Experiment gives unstrained GaFe3 (Pm-3m) a volume of 12.67 Å³/atom (diffraction). At the LAK level, L12 GaFe3 (ε_biax = -2% in the (001) plane) shows a volume of 13.0 A^3/atom.

At the PET-OMAD-S (machine-learned potential) level, In3N2As (P3m1) shows a volume of 19.1 A^3/atom.

According to SevenNet-0 (machine-learned potential), Ru6Nb2B (Fm-3m) has a volume of 14.1 A^3/atom.

At the DFT-PBEsol level, Cd2Ca2SiGe (Imma) shows a volume of 22.7 A^3/atom.